First-principles data

r2SCAN run on Pb2SSe [R-3m], P substituting for S, 14.3% P finished: computed widest gap near the Fermi level = 0.540 eV, computed gap between filled and empty levels = 0.000 eV; vs measured: undoped PbS0.5Se0.5 (alloy, Fm-3m): band gap = 0.33 eV (300 K)
PBE run on elemental antimony, slab model of the (10-11) surface, t ≈ 11 Å, outermost Sb atoms replaced with Sn (remark: doubtful: the cells may differ in a second way, such as a distortion that only some of them made, so their differences needn't come from the stated change) finished: work function = 4.38 eV
PBE run on SrCaCu2O4 [I4/mmm], Au substituting for Cu, 12.5% Au finished: lattice constant a = 5.606 Å, lattice constant c = 6.709 Å, mean distance from the doped site to its 4 nearest neighbours = 2.052 Å, change in volume per atom = 1.946 %
PBE run on Mn6NdSiGe5 [P-6m2, no. 187] finished: formation energy = -0.30 eV per atom
rev-vdW-DF2 run on NbHfC2 [R-3m, no. 166] finished: computed band gap = 0.00 eV
PET-OMAD-S (machine-learned potential) run on Ga2In3As5 [Cm, no. 8] finished: bulk modulus = 56 GPa
HSE06@PBE run on mercury indium selenide [C2, no. 5] finished: computed band gap = 1.32 eV; vs measured: HgIn2Se4 (I-4): band gap = 1.58 eV (experimental column of Table 2)
HSE03 run on BiCdS2Br(100) [C2/m, no. 12], slab thickness = 13.2 Å finished: computed smallest direct gap = 1.442 eV